Calculations on tetragonal Pb2HfRuO6 (space group P4/mmm) (at p = 9 GPa) with r2SCAN meta-GGA yield a net magnetic moment of 0.20 μB/atom.

With MACE-MPA-0 (machine-learned potential), we obtain for rhombohedral Al4HfTaC5 (space group R3m) a bulk modulus of 219 GPa.

Calculations on tetragonal FeGa2Te4 (space group P-42m) with HSE06 hybrid DFT yield a largest spin moment on one atom of 3.482 μB.

Calculations on SrAl2TiO6 (space group R32) (at 2.5 GPa) with PW91 yield a computed band gap of 1.88 eV.

With PBE+D3(BJ), we obtain for tetragonal chromium nitride (space group I4/mmm) a volume of 9.3 Å³/atom. Experiment gives CrN (Fm-3m) a volume of 8.92 Å³/atom (diffraction).

With PET-MAD-S 1.6 (machine-learned potential), we obtain for orthorhombic Ba2SnTiSe6 (space group Pmm2) a volume of 29.7 Å³/atom.

Calculations on rhombohedral ordered CoGe0.25Si0.75 (space group R3) ((0001) plane strained biaxially by +0.75%) with HSEsol yield a computed band gap of 0.00 eV.

With GGA-PBE, we obtain for hexagonal ordered Ge0.75Sn0.25 (space group P6_3mc) (remark: without LO-TO splitting) a highest zone-center phonon frequency of 252 cm-1.